Cu3Ca3Ge (C2/m, #12) was studied in r²SCAN, where its mean atomic volume equals 21.8 Å^3/atom. Y6Si2BiSe3 (C2/m) was studied in r2SCAN+rVV10, where its mean atomic volume equals 25.6 Å^3/atom. When MoHC2O3Cl6 (P-1) is measured, the volume is 19.58 Å³/atom (100 K, diffraction). Within r2SCAN+U+rVV10, MoHC2O3Cl6 (P-1) is found to have a mean atomic volume of 19.4 Å^3/atom. TbPmLi2Te4 (P2/m, #10) was studied in r2SCAN+rVV10, where its mean atomic volume equals 29.1 Å^3/atom. Cs3AsS4 (I-43m, #217) was studied in r2SCAN+rVV10, where its mean atomic volume equals 35.3 Å^3/atom. ZrSc (Pmmn, #59) was studied in r²SCAN, where its mean atomic volume equals 24.0 Å^3/atom. Pd2CaF6 (C2/c, #15) was studied in r²SCAN, where its mean atomic volume equals 15.2 Å^3/atom. Within r²SCAN, Cu3Mg2Ca2 (C2/m, #12) is found to have a mean atomic volume of 21.8 Å^3/atom. In experiments on Ga9Ir2 (Pc), the volume is 16.48 Å³/atom (diffraction). Ga9Ir2 (P2_1/c, #14) was studied in r²SCAN, where its mean atomic volume equals 16.4 Å^3/atom. Within r2SCAN+rVV10, AgBa2Te (Cmcm, #63) is found to have a mean atomic volume of 40.2 Å^3/atom. Within r²SCAN, SrCaZn (I4mm) is found to have a mean atomic volume of 33.6 Å^3/atom. Within r²SCAN, MnCa2LiH6 (Fm-3m, #225) is found to have a mean atomic volume of 9.0 Å^3/atom. Within r²SCAN, WNiRh2 (I4/mmm) is found to have a mean atomic volume of 13.4 Å^3/atom. Within r²SCAN, CoSmH6 (R-3m, #166) is found to have a mean atomic volume of 7.7 Å^3/atom. Within r2SCAN+rVV10, KCmNb6Cl18 (R3) is found to have a mean atomic volume of 24.3 Å^3/atom. Within r2SCAN+rVV10, NpCa2KBr8 (P2/m, #10) is found to have a mean atomic volume of 34.5 Å^3/atom. Ga2HgTe3Se (P1, #1) was studied in r2SCAN+rVV10, where its mean atomic volume equals 30.3 Å^3/atom. Within r2SCAN+rVV10, NpPaCs2Se4 (P2/m, #10) is found to have a mean atomic volume of 33.0 Å^3/atom. Pd3Ni3Mo (P6_3/m, #176) was studied in r²SCAN, where its mean atomic volume equals 13.0 Å^3/atom. Within r²SCAN, Zr4AgS8 (F-43m, #216) is found to have a mean atomic volume of 23.1 Å^3/atom. Within r²SCAN, TcNaF6 (R-3, #148) is found to have a mean atomic volume of 14.8 Å^3/atom. AuAgY2Se4 (P-6m2, #187) was studied in r2SCAN+rVV10, where its mean atomic volume equals 29.9 Å^3/atom. Pt3IrV12 (Pmmm, #47) was studied in r²SCAN, where its mean atomic volume equals 13.7 Å^3/atom. Within r²SCAN, In2CuSbO6 (R3, #146) is found to have a mean atomic volume of 12.5 Å^3/atom.